Computed values

compound & space group & system & functional & result & expt. \\
\hline
HfV₂MoN₂ (hafnium vanadium molybdenum nitride) & Imm2 & - & PBEsol & N(E) within ~0.4 eV of EF 0.698 states/eV per atom & - \\
Al2SbAs & P-6m2 & 1 + 1 superlattice & PET-OMAD-S (machine-learned potential) & Debye temperature from elastic constants 250.6 K & - \\
Ti-Au compound TiAu₂ & I4/mmm & - & PBEsol & length of lattice vector a 3.422 Å; lattice constant c 8.500 Å; density 14.74 g/cc; mean nearest-neighbour distance 2.796 Å; mean Au–neighbor distance (10 nearest neighbors) 2.812 Å & a = 3.43, c = 8.538 Å (diffraction) \\
V-Mo-Fe compound V₆MoFe & Pm3̄ & - & r2SCAN & N(E) within ~0.4 eV of EF 1.030 states/eV per atom & - \\